DFT results

compound & space group & theory & remark & formation energy [eV per atom] & expt. \\
\hline
cubic SnCuAg & F$\bar{4}$3m, No. 216 & PET-MAD-S 1.6 (machine-learned potential) & - & 0.10 & - \\
hexagonal InTi$_{4}$MgN$_{2}$ & P$\bar{6}$m2, No. 187 & SevenNet-0 (machine-learned potential) & - & -1.06 & - \\
Ti2Co3NiAl10 & Amm2 & rMS-RPBEl & doubtful: it includes the strain energy of another functional's geometry & -0.51 & - \\
tetragonal SnGaPd$_{2}$Sr & P4/nmm, No. 129 & r2SCAN meta-GGA & - & -0.74 & - \\
L12 Ru$_{3}$Nb & - & r2SCAN+D3(BJ) & - & -0.15 & - \\
Au3Ga2Al & Pmmn & r2SCAN+SOC & doubtful: it includes the strain energy of another functional's geometry & -0.26 & - \\
ScPd6PbGe & P-6 & DFT (PBEsol) & - & -0.50 & - \\
NbVS5 & P21/m & r2SCAN+D3(BJ)-ATM & - & -1.07 & - \\
K4InBrCl4 & Cm & SCAN+rVV10 & doubtful: it includes the strain energy of another functional's geometry & -1.96 & - \\
triclinic BiSb$_{3}$P$_{4}$S$_{4}$ & P1, No. 1 & rVV10 & - & -0.10 & - \\
LaHfNbN3 & P21/m & SevenNet-l3i5 (machine-learned potential) & - & -1.43 & - \\
K2Po & Fm-3m & r2SCAN+D4 & doubtful: it includes the strain energy of another functional's geometry & -1.06 & - \\
tetragonal Ag$_{3}$Y$_{2}$Ba & P4/mmm, No. 123 & DFT (PBEsol) & - & -0.29 & - \\
HfNiSi3 & Cmmm & optPBE-vdW & doubtful: it includes the strain energy of another functional's geometry & -0.43 & - \\
monoclinic Sc$_{4}$SbTeSe$_{2}$ & P2/m, No. 10 & LAK & doubtful: it includes the strain energy of another functional's geometry & -1.29 & - \\
cubic BaSi$_{2}$ & - & r2SCAN meta-GGA & - & -0.43 & BaSi2 (Pnma): formation enthalpy -0.529 eV/atom (298 K) \\
cubic InLaMgSr & F$\bar{4}$3m, No. 216 & r2SCAN+rVV10 & - & -0.36 & - \\
orthorhombic CdTe & Pbca, No. 61 & HSE06 hybrid DFT & - & -0.56 & CdTe (F-43m): formation enthalpy -101 kJ/mol (at 298 K, by metal solution calorimetry) \\
monoclinic AuCuPd$_{6}$V & Cm, No. 8 & SevenNet-l3i5 (machine-learned potential) & - & -0.15 & - \\
tetragonal IrCoLaGe$_{2}$ & I$\bar{4}$m2, No. 119 & DFT (PBEsol) & - & -0.70 & - \\
cubic Zn$_{4}$Pt$_{4}$Sr$_{3}$ & I$\bar{4}$3m, No. 217 & r2SCAN+SOC & doubtful: it includes the strain energy of another functional's geometry & -0.66 & - \\
CaPb2SnTe4 & P2/m & SCAN & doubtful: it includes the strain energy of another functional's geometry & -0.68 & - \\
trigonal Fe$_{2}$RuCa$_{2}$BaO$_{9}$ & P3m1, No. 156 & OFR2 & doubtful: it includes the strain energy of another functional's geometry & -2.01 & - \\
tetragonal Au$_{4}$Ni & I4/m, No. 87 & DFT-LDA & doubtful: it includes the strain energy of another functional's geometry & 0.07 & - \\
monoclinic Bi$_{2}$Sc$_{5}$Sb$_{2}$Te & C2/m, No. 12 & DFT (PBEsol) & - & -0.95 & - \\
monoclinic Zn$_{6}$CuRuCaSr & Cm, No. 8 & r2SCAN+SOC & doubtful: it includes the strain energy of another functional's geometry & -0.16 & - \\
rhombohedral Ni$_{8}$Ta$_{5}$ & R$\bar{3}$m, No. 166 & HSE06 hybrid DFT & doubtful: it includes the strain energy of another functional's geometry & -0.17 & - \\
monoclinic Zn$_{6}$S$_{5}$Se & C2, No. 5 & r2SCAN+SOC & doubtful: it includes the strain energy of another functional's geometry & -0.97 & - \\
HfCl2Br2 & P2/c & DFT-LDA & doubtful: it includes the strain energy of another functional's geometry & -1.88 & - \\
tetragonal ZrCd$_{2}$O$_{4}$ & P4$_{3}$22, No. 95 & vdW-DF-cx & doubtful: it includes the strain energy of another functional's geometry & -2.31 & - \\
trigonal GaMnMoC & P$\bar{3}$m1, No. 164 & HSE06 hybrid DFT & doubtful: it includes the strain energy of another functional's geometry & 0.00 & - \\
orthorhombic Pd$_{2}$SrAs$_{2}$P$_{2}$ & Immm, No. 71 & HSE06 hybrid DFT & - & -0.62 & - \\